Within EAM (force field), WMo<sub>5</sub> [No. 12] is found to have a volume of 15.7 Å3/atom.
Cs<sub>2</sub>Y<sub>2</sub>Hg<sub>2</sub>SeS<sub>5</sub> [No. 38] was studied in r²SCAN, where its volume equals 29.7 Å3/atom.
InGa<sub>5</sub>As<sub>3</sub>Sb<sub>3</sub> [No. 8] was studied in GGA-PBE, where its volume equals 27.8 Å3/atom.
Within PBE+D3(BJ), ZrTe2O8 [P-3m1] is found to have a volume of 17.2 Å3/atom.
SrTiO<sub>3</sub> [No. 160] was studied in GGA-PBEsol, where its volume equals 11.8 Å3/atom. Experimentally, SrTiO3 (Pm-3m) has a volume of 11.85 Å³/atom (diffraction).
BeCdO2 [Pmn21] was studied in GGA-PBEsol, where its volume equals 10.4 Å3/atom.
PdPtCd4Mg2 [Pmm2] was studied in PET-OMAD-S (machine-learned potential), where its volume equals 17.8 Å3/atom.
ordered Cd<sub>0.75</sub>Zn<sub>0.25</sub>S [No. 215] was studied in Stillinger-Weber (force field), where its volume equals 23.5 Å3/atom.
Sc6Al3GaN10 [Amm2] was studied in GGA-PBE, where its volume equals 10.6 Å3/atom.
tetragonal NaTlGa2Te4 [I422, no. 97] was studied in PET-MAD-S 1.6 (machine-learned potential), where its volume equals 30.4 Å3/atom.
Within PET-OMat-S (machine-learned potential), monoclinic GaAlO<sub>3</sub> [No. 12] is found to have a volume of 10.4 Å3/atom.
Within r²SCAN, ordered Sn<sub>0.25</sub>Si<sub>0.25</sub>Ge<sub>0.5</sub> [No. 31] is found to have a volume of 24.7 Å3/atom.